DFT results

## lanthanum silver oxysulfide (LaAgOS) (space group Cmme, No. 67)
GGA-PBEsol results
volume: 18.9 A^3/atom
experiment: LaAgOS (P4/nmm): volume = 18.74 Å³/atom (diffraction)

## CoIrSi$_2$Sr (space group I-4m2, No. 119)
optB88-vdW results
near-Fermi-level density of states (DOS, window half-width ≈ 0.2 eV): 0.383 states/eV per atom